Computed values

formula; symmetry; method; remark; result; experimental value
Al1 Fe2; P-3m1; DFT (r2SCAN); -; "largest atomic moment 2.55 μB; magnetisation 1.51 T; size of the spin polarisation at Fermi level 16 %; lead of parallel spins over the best other order 111 meV per magnetic atom"; -
Mo3 N6 Ti2; P63/mcm; DFT (r2SCAN); the magnetic order is undecided; "largest atomic moment 0.20 μB; magnetisation 0.08 T; size of the spin polarisation at Fermi level 24 %; lead of parallel spins over the best other order 1 meV per magnetic atom"; -
Al1 I1 Ni1 O6; P42nm; DFT (r2SCAN); -; "largest atomic moment 1.64 μB; magnetisation 0.00 T; lead of parallel spins over the best other order -12 meV per magnetic atom"; -
TaTe2; P-62c; r²SCAN+rVV10; the magnetic order is undecided; "largest atomic moment 0.44 μB; magnetisation 0.00 T; size of the spin polarisation at Fermi level 0.00 %; lead of parallel spins over the best other order -1 meV per magnetic atom"; -
Be1 Fe14 Pd44 Si1; Pm; DFT (r2SCAN); -; "largest atomic moment 3.57 μB; magnetisation 0.83 T; size of the spin polarisation at Fermi level 36 %; lead of parallel spins over the best other order 12 meV per magnetic atom"; -
Al2 Fe1 Os1 Ta2; P4/mmm; DFT (r2SCAN); the magnetic order is undecided; "largest atomic moment 1.98 μB; magnetisation 0.25 T; size of the spin polarisation at Fermi level 13 %; lead of parallel spins over the best other order 0.0 meV per magnetic atom"; -
Mn2GaCr3S8; R-3m; DFT (r2SCAN); -; "largest atomic moment 4.12 μB; magnetisation 0.00 T; lead of parallel spins over the best other order -13 meV per magnetic atom"; -
Li1 O3 Re1; R3c; DFT (r2SCAN); -; "largest atomic moment 0.59 μB; magnetisation 0.00 T; size of the spin polarisation at Fermi level 0.00 %; lead of parallel spins over the best other order -41 meV per magnetic atom"; -
La12 Nb3 O28 Re1; Pm; hybrid DFT (HSE06); the magnetic order is undecided; "largest atomic moment 0.86 μB; magnetisation 0.04 T"; -
In30 Mo1 O32 Zn1; P4mm; DFT (r2SCAN); the magnetic order is undecided; "largest atomic moment 1.01 μB; magnetisation 0.02 T; lead of parallel spins over the best other order 0.0 meV per magnetic atom"; -
In1 Ni4 Zr1; F-43m; DFT (r2SCAN); -; "largest atomic moment 0.08 μB; magnetisation 0.03 T; size of the spin polarisation at Fermi level 19 %"; -
Mn3GaC; Pm-3m; DFT (r2SCAN); -; "largest atomic moment 3.07 μB; magnetisation 0.00 T; size of the spin polarisation at Fermi level 0.00 %; lead of parallel spins over the best other order -16 meV per magnetic atom"; ordered moment 1.8 μB (cubic perovskite type, for Mn, 4.2 K, antiferromagnetic state, neutron diffraction), saturation moment per atom 0.6622 μB (powder, in a saturating field, 4.2 K, high-field magnetisation)
gadolinium aluminum garnet (Gd3Al5O12); -; r²SCAN+rVV10; the magnetic order is undecided; "largest atomic moment 6.87 μB; magnetisation 0.00 T; lead of parallel spins over the best other order -1 meV per magnetic atom"; -
Cs1 O6 Ti3; Immm; r²SCAN+rVV10; the magnetic order is undecided; "largest atomic moment 0.25 μB; magnetisation 0.08 T; lead of parallel spins over the best other order 0.0 meV per magnetic atom"; -
Al6 Co7 Fe2; R-3m; DFT (r2SCAN); -; "largest atomic moment 2.92 μB; magnetisation 0.67 T; size of the spin polarisation at Fermi level 19 %; lead of parallel spins over the best other order 37 meV per magnetic atom"; -
Ti3Cr2Si3; Cmcm; DFT (r2SCAN); -; "largest atomic moment 2.32 μB; magnetisation 0.00 T; size of the spin polarisation at Fermi level 0.00 %; lead of parallel spins over the best other order -5 meV per magnetic atom"; -
Cd30 In1 Ru1 Se8 Te24; Cmm2; r²SCAN+rVV10; the magnetic order is undecided; "largest atomic moment 1.95 μB; magnetisation 0.00 T; size of the spin polarisation at Fermi level 0.00 %; lead of parallel spins over the best other order -2 meV per magnetic atom"; -
Cr2 Mn1 O6; P42/mnm; DFT (r2SCAN); -; "largest atomic moment 2.56 μB; magnetisation 0.97 T; size of the spin polarisation at Fermi level 100 %; lead of parallel spins over the best other order 15 meV per magnetic atom"; -
Sr3Ca3Mn5TiO18; I-4; r²SCAN+U; -; "largest atomic moment 2.53 μB; magnetisation 0.11 T; lead of parallel spins over the best other order -42 meV per magnetic atom"; -
O6 Ru1 Ti2; Cmmm; DFT (r2SCAN); -; "largest atomic moment 1.03 μB; magnetisation 0.00 T; size of the spin polarisation at Fermi level 46 %"; -
Mo3NiPt2; Cmmm; DFT (r2SCAN); -; "largest atomic moment 0.40 μB; magnetisation 0.07 T; size of the spin polarisation at Fermi level 4 %; lead of parallel spins over the best other order 8 meV per magnetic atom"; -
Fe3NiAl4; P4/mmm; DFT (r2SCAN); -; "largest atomic moment 2.50 μB; magnetisation 0.26 T; size of the spin polarisation at Fermi level 6 %; lead of parallel spins over the best other order -65 meV per magnetic atom"; -
As6 Co1 O24 Zr4; P-1; r²SCAN+U; the magnetic order is undecided; "largest atomic moment 2.54 μB; magnetisation 0.06 T; lead of parallel spins over the best other order 0.0 meV per magnetic atom"; -
Ca1 Mg5 Mn1 O8; Immm; hybrid DFT (HSE06); -; "largest atomic moment 2.66 μB; magnetisation 0.00 T; lead of parallel spins over the best other order -2 meV per magnetic atom"; -